Within PBEsol+DMFT, rhombohedral C12H12CrO6 in R3, #146 is found to have a largest lasting magnetic moment of any d shell in the paramagnetic regime of 0.000 Bohr magnetons and a max. d-shell μ_inst of 1.673 Bohr magnetons.
Cu2ZnZrS4 in Pmn21 was studied in DFT-PBEsol, where its V/N equals 19 Å^3/atom.
Within rVV10, C5H5Br2N in Pca21 (at 3 GPa) (remark: without LO-TO splitting) is found to have a top zone-centre optical mode of 3157 cm-1.
Within vdW-DF3-opt2, rhombohedral PtRb4As2 in R-3m, #166 is found to have an electronic density of states near the Fermi level (within about 0.2 eV) of 0.910 states/eV per atom.
rhombohedral Pb4MgS4Se in R3m, #160 was studied in PET-OMAD-S (machine-learned potential), where its E_f equals -0.7 eV/atom.
Within rev-vdW-DF2, cubic Zn2Pu in Fd-3m, #227 is found to have a calculated band gap of 0.0 eV.
tetragonal Lu8AsP3Sb4 in I4/mmm, #139 was studied in DFT-PBEsol, where its calculated band gap equals 0.0 eV.
GaAl4PSb4 in R3m was studied in sX-LDA, where its calculated Eg (direct) equals 0.372 eV.
orthorhombic AlGa3In2As6 in C222, #21 (+1.5% biaxial strain in the (001) plane) was studied in GW (G0W0@HSE06), where its calculated band gap equals 1.1 eV.
rhombohedral In2S2Se in R-3m, #166 was studied in CAM-B3LYP, where its calculated band gap equals 3.3 eV.
tetragonal AlNbN in P4/nmm, #129 was studied in DFT-r2SCAN, where its V/N equals 12 Å^3/atom.
rhombohedral CuPtIr3 in R3m, #160 (at 2.5 GPa) was studied in BLYP, where its calculated band gap equals 0.0 eV.
Within DFT-r2SCAN, orthorhombic Cd2MgTe3 in C222, #21 (C222 order with 13% unlike pairs) is found to have a calculated band gap of 1.1 eV.
hexagonal Ga2Ni4YLa in P-6m2, #187 was studied in DFT-HSE06, where its E_f equals -0.6 eV/atom.
tetragonal CdLiBN2 in I-4m2, #119 was studied in DFT (LDA), where its softest optical mode frequency at q = 0 (negative if unstable) equals 161.5 cm-1.
rhombohedral Pt7Ta6 in R-3m, #166 was studied in EAM (force field), where its bulk modulus B0 equals 190 GPa.
Within MEAM (force field), L12 Co3V (+1.6% biaxial strain in the (001) plane) is found to have a V/N of 11 Å^3/atom. As measured, unstrained Co3V (P6/mmm) has a volume of 11.21 Å³/atom (diffraction).
Within DFT-PBEsol, Ge2N2O in Cmc21 is found to have a softest optical mode frequency at q = 0 (negative if unstable) of 135.2 cm-1, a relative permittivity εr (electronic contribution, averaged over directions) of 4.105 and a n_avg (long-wavelength limit, mean over directions) of 2.026. Measurements on Ge2N2O (phase not stated) find a refractive index of 1.8 (film, GeO2 layer nitrided by long ammonia anneal).
rhombohedral CAl4Cl6O in R3m, #160 (at 1 GPa) was studied in HSE06+D3, where its lattice constant a equals 12.31 Å, its unit-cell parameter c equals 6.917 Å, its calculated density equals 1.914 g cm⁻³, its average nearest-neighbor distance equals 1.944 Å, its distance from oxygen to the closest atom in its first coordination shell equals 1.132 Å and its maximum first-shell bond length around oxygen equals 1.132 Å.
Within DFT-r2SCAN, orthorhombic Cd4SeTeS2 in Amm2, #38 (-1.6% biaxial strain in the (100) plane) is found to have a lattice constant a of 4.402 Å, a unit-cell edge length b of 8.523 Å, a unit-cell parameter c of 12.00 Å, a calculated density of 5.314 g cm⁻³, an average nearest-neighbor distance of 2.593 Å and a distance from selenium to the closest atom in its first coordination shell of 2.647 Å.
Ba2MnB2O6 in C2/m (spins alternating (001) planes) was studied in DD-RSH-CAM, where its max. atomic spin moment ms equals 4.687 Bohr magnetons.
Mo4Cr3WMn4Al4 in P-43m was studied in DFT-PBEsol, where its electronic density of states near the Fermi level (within about 0.4 eV) equals 0.810 states/eV per atom, its spin polarization around the Fermi energy equals -43.12 % and its max. atomic spin moment ms equals 1.299 Bohr magnetons.
LaMn2In2B in P4/mmm (on the lattice of LaRu2In2B) was studied in LAK, where its calculated band gap equals 0.0 eV.
rhombohedral Mn2Mg2S3Te in R3m, #160 was studied in DFT-PBEsol, where its magnetization M equals 1.2 Bohr magnetons per atom.
Within DFT-PBEsol, IrCoRhAl4 in Amm2 (-1% biaxial strain in the (001) plane) is found to have an electronic density of states near the Fermi level (within about 0.2 eV) of 0.411 states/eV per atom, a strain energy Es of 3.221 meV per atom and an avg. in-plane stress (+ = tension) of -3.770 GPa.
Within MACE-MPA-0 (machine-learned potential), orthorhombic In3SiN in Cmcm, #63 (remark: without LO-TO splitting) is found to have a top zone-centre optical mode of 258 cm-1.
monoclinic AlGa2In4As7 in C2, #5 (+1.6% biaxial strain in the (001) plane) was studied in vdW-DF3-opt1, where its V/N equals 26 Å^3/atom.
tetragonal Fe2CuNb3 in P4/mmm, #123 was studied in SevenNet-l3i5 (machine-learned potential) (remark: doubtful: it relaxed to a cell whose proportions differ from the given one's by over 8%), where its elastic tensor component C11 equals 221.1 GPa, its elastic tensor component C12 equals 189.6 GPa, its elastic tensor component C13 equals 171.6 GPa, its elastic tensor component C33 equals 207.7 GPa and its elastic tensor component C44 equals -9.16 GPa.
Within r2SCAN+D3(BJ), HfZrVS6 in R3 (on the lattice of HfZrVSe6) is found to have a magnetization M of 0.1 Bohr magnetons per atom.
Within LAK, GaAlSb2 in Cm is found to have a mh* (harmonic average over directions) of 0.166 m0.
cubic ordered Cd0.25Hg0.75S in P-43m, #215 was studied in MACE-MPA-0 (machine-learned potential), where its V/N equals 27 Å^3/atom.
Within EAM (force field), tetragonal Pd2W3 in I4/mmm, #139 is found to have a V/N of 17 Å^3/atom.